Se3 W1 (Pm-3m) by PET-MAD-S 1.6 (machine-learned potential) -> volume 29 Å³ per atom
Pt2 Si3 (P6_3/mmc), biaxially strained by -1.5% in the (0001) plane by revPBE -> volume 16 Å³ per atom
Co2 Ge6 Ni1 (P-3m1) by LDA -> volume 14 Å³ per atom
K2AgLuCl6 (Fm-3m), at 4 GPa by PBE+D3 -> volume 26 Å³ per atom
Co1 Li1 N2 Sr2 (P4_2/mnm), AFM, alternating (001) planes by PBE -> volume 18 Å³ per atom
ordered Ga0.75Al0.25P0.5As0.5 (Pm), biaxially strained by +1.6% in the (001) plane by PBE -> volume 23 Å³ per atom
CsCl-type CsBr (Pm-3m), at 3 GPa by LDA -> volume 32 Å³ per atom
Pb1 Sn1 (R-3m), atoms initially in the CuPt-type arrangement by PET-OMAD-S (machine-learned potential) -> volume 28 Å³ per atom
ordered W0.5Mo0.5Se2 (P-6m2), biaxially strained by +1.2% in the (0001) plane by GFN1-xTB (tight binding) -> volume 20 Å³ per atom
O2 Pb1 Sn1 (P4mm), biaxially strained by -4.5% in the (001) plane by r²SCAN+rVV10 -> volume 18 Å³ per atom
N2 Si1 Zn1 (P3m1), ε_[0001] = -1%, uniaxial by PBEsol -> volume 10 Å³ per atom
ordered Ta0.5Nb0.5C (P-6), biaxially strained by -2% in the (10-10) plane by PET-OMAD-S (machine-learned potential) -> volume 12 Å³ per atom
Si4 V1 W1 (C2/m), ε_[010] = +2%, uniaxial by PBEsol -> volume 13 Å³ per atom
Al2 Ir1 Li1 (Fm-3m) by SCAN -> volume 13 Å³ per atom [experiment: volume = 13.54 Å³/atom (diffraction)]
C2 Ta1 Ti1 (Pmmn), ε_[100] = +0.8%, uniaxial by MACE-MPA-0 (machine-learned potential) -> volume 11 Å³ per atom
Pb1 Se1 (Cmcm) by rev-vdW-DF2 -> volume 29 Å³ per atom [experiment: Pb1 Se1 (Fm-3m): volume = 28.71 Å³/atom (diffraction)]
Ge3 Ni1 Pt2 Ti3 (I-4m2), biaxially strained by +2.4% in the (001) plane by PBE -> volume 17 Å³ per atom
C6 Si5 Sn1 (P3m1) by PET-OMat-S (machine-learned potential) -> volume 11 Å³ per atom
C2 Li3 Si1 (Imm2) by PET-MAD-S 1.6 (machine-learned potential) -> volume 15 Å³ per atom
cubic Ca2Sn (Fm-3m) by PBEsol -> volume 35 Å³ per atom
MgZnAl4O8 (F-43m), -2% uniaxial strain along [001] by PBE -> volume 10 Å³ per atom
BaWO4 (Cmcm) by MACE-MPA-0 (machine-learned potential) -> volume 15 Å³ per atom
Ag2 Au3 In2 Sb3 (Pm) by SevenNet-l3i5 (machine-learned potential) (remark: doubtful: it relaxed to a cell whose proportions differ from the given one's by over 8%) -> volume 24 Å³ per atom
Cd1 O2 Sn1 (P4mm) by LDA -> volume 16 Å³ per atom
Co1 Ir1 Ru1 (P3m1), biaxially strained by -2.25% in the (0001) plane by PBEsol -> volume 12 Å³ per atom
Pd5CdAs (P4/mmm), -2.25% uniaxial strain along [001] by PBE -> volume 17 Å³ per atom
CoCuSi2 (Pmn21) by PBEsol -> volume 12 Å³ per atom
C1 Pt4 (Pm-3m) by PBE -> volume 14 Å³ per atom
Ta1 W1 (P3m1) by r2SCAN -> volume 17 Å³ per atom
Ag7 In1 O4 (C2/m), biaxially strained by +1.5% in the (001) plane by PET-OMAD-S (machine-learned potential) -> volume 17 Å³ per atom
Pb2SeTe (R-3m) by PBE -> volume 33 Å³ per atom
ordered Ga0.75Al0.25P0.75Sb0.25 (P3m1), biaxially strained by +3% in the (10-10) plane by PET-OMAD-S+D3(BJ) (machine-learned potential) -> volume 22 Å³ per atom